Within r²SCAN+U, CdMg14CuO16 [Pmmm] is found to have a maximum local magnetic moment of 0.66 μB, a volume magnetization μ_0M of 0.00 T and an energy by which FM order is favored over the best competing order of -32 meV per magnetic atom.

Within r2SCAN, MnH6C2P2O6 [P-1] (remark: the magnetic order is undecided) is found to have a maximum local magnetic moment of 4.19 μB, a volume magnetization μ_0M of 0.36 T and an energy by which FM order is favored over the best competing order of -1 meV per magnetic atom.

Within r²SCAN+U, VPO5H [P-1] is found to have a maximum local magnetic moment of 0.84 μB, a volume magnetization μ_0M of 0.14 T and an energy by which FM order is favored over the best competing order of 1 meV per magnetic atom.

Pd2MnAs [Fm-3m] was studied in r2SCAN, where its maximum local magnetic moment equals 4.18 μB, its volume magnetization μ_0M equals 0.84 T, its abs(P(E_F)) equals 5 % and its energy by which FM order is favored over the best competing order equals 41 meV per magnetic atom.

Within r2SCAN, GaCo5Mn4 [P4/mmm] is found to have a maximum local magnetic moment of 3.15 μB, a volume magnetization μ_0M of 0.00 T, an abs(P(E_F)) of 0.00 % and an energy by which FM order is favored over the best competing order of -6 meV per magnetic atom.

Experiment gives Zn2Zr (Fd-3m) a saturation magnetisation of 0.04 T. Zn2Zr [P63/mmc] was studied in r2SCAN, where its maximum local magnetic moment equals 0.71 μB, its volume magnetization μ_0M equals 0.26 T and its energy by which FM order is favored over the best competing order equals 46 meV per magnetic atom.

HgMn2Te4 [Fd-3m] was studied in r2SCAN, where its maximum local magnetic moment equals 4.13 μB, its volume magnetization μ_0M equals 0.45 T, its abs(P(E_F)) equals 97 % and its energy by which FM order is favored over the best competing order equals 64 meV per magnetic atom.

Co3Mn5 [Cmmm] was studied in r2SCAN, where its maximum local magnetic moment equals 3.42 μB, its volume magnetization μ_0M equals 1.66 T and its abs(P(E_F)) equals 88 %.

V2(SO4)3 (divanadium trisulfate) [R-3] was studied in r²SCAN+U, where its maximum local magnetic moment equals 1.57 μB, its volume magnetization μ_0M equals 0.21 T and its energy by which FM order is favored over the best competing order equals 1 meV per magnetic atom.

CoMg2CuN2 [Pmmm] was studied in r2SCAN, where its maximum local magnetic moment equals 1.37 μB, its volume magnetization μ_0M equals 0.00 T, its abs(P(E_F)) equals 0.00 % and its energy by which FM order is favored over the best competing order equals -231 meV per magnetic atom.

Within r2SCAN, NaNdFeWO6 [P21] (remark: 4f moments left out; the magnetic order is undecided) is found to have a maximum local magnetic moment of 3.45 μB, a volume magnetization μ_0M of 0.39 T and an energy by which FM order is favored over the best competing order of 0.0 meV per magnetic atom.

Zn2V [Cmmm] was studied in r²SCAN+rVV10, where its maximum local magnetic moment equals 1.68 μB, its volume magnetization μ_0M equals 0.00 T, its abs(P(E_F)) equals 0.00 % and its energy by which FM order is favored over the best competing order equals -106 meV per magnetic atom.

Within r2SCAN, MgMnN2 [R-3m] is found to have a maximum local magnetic moment of 2.56 μB, a volume magnetization μ_0M of 0.00 T and an energy by which FM order is favored over the best competing order of -38 meV per magnetic atom.

Measurements on CrY2SbO7 (pyrochlore, Cr/Sb disordered, Fd-3m) find a saturation moment per atom of 0.2355 μB (powder, in a saturating field, SQUID magnetometry). Within r²SCAN+U, CrY2SbO7 [Imma] (remark: the magnetic order is undecided) is found to have a maximum local magnetic moment of 2.48 μB, a volume magnetization μ_0M of 0.26 T and an energy by which FM order is favored over the best competing order of 0.0 meV per magnetic atom.

Within r2SCAN, CrNbO4 [C2/m] is found to have a maximum local magnetic moment of 2.33 μB, a volume magnetization μ_0M of 0.00 T and an energy by which FM order is favored over the best competing order of -4 meV per magnetic atom.

Fe4Co8GaSi3 [R-3m] was studied in r2SCAN, where its maximum local magnetic moment equals 3.06 μB, its volume magnetization μ_0M equals 1.51 T, its abs(P(E_F)) equals 100 % and its energy by which FM order is favored over the best competing order equals 90 meV per magnetic atom.